Calculated properties

Calculations on Ba4Ag3Si20 [P-43n] with r2SCAN yield an atomic volume of 21.1 Å^3/atom.

With r2SCAN+U, we obtain for MgV2O6 [Pbca] an atomic volume of 13.4 Å^3/atom. As measured, MgV2O6 (C2/m) has a volume of 11.28 Å³/atom (diffraction).

With r2SCAN+rVV10, we obtain for ZrSi3S8 [P21/c] an atomic volume of 23.0 Å^3/atom.

With r2SCAN+rVV10, we obtain for Zr3TiIn4Si6Te2 [P21/m] an atomic volume of 20.3 Å^3/atom.

Calculations on BaLaRhTiO6 [P21/m] with r2SCAN yield an atomic volume of 12.5 Å^3/atom.

Calculations on Ni5Cr2O8 [P-1] with r2SCAN+U yield an atomic volume of 9.6 Å^3/atom.

Calculations on NaSbO3·H2O [C2/m] with r2SCAN+rVV10 yield an atomic volume of 10.9 Å^3/atom.

With r2SCAN, we obtain for Cu2Ta4O11 [P-1] an atomic volume of 12.4 Å^3/atom.

With r2SCAN, we obtain for YNbO4 [P2/c] an atomic volume of 12.2 Å^3/atom. In experiments on YNbO4 (C2/c), the volume is 12.22 Å³/atom (diffraction).

Calculations on CuPt2O3 [Cccm] with r2SCAN yield an atomic volume of 12.1 Å^3/atom.

Calculations on BaSi3O7 [P21] with HSE06 yield an atomic volume of 15.3 Å^3/atom.

Calculations on Ti2TaO3 [P4/mmm] with r2SCAN yield an atomic volume of 11.6 Å^3/atom.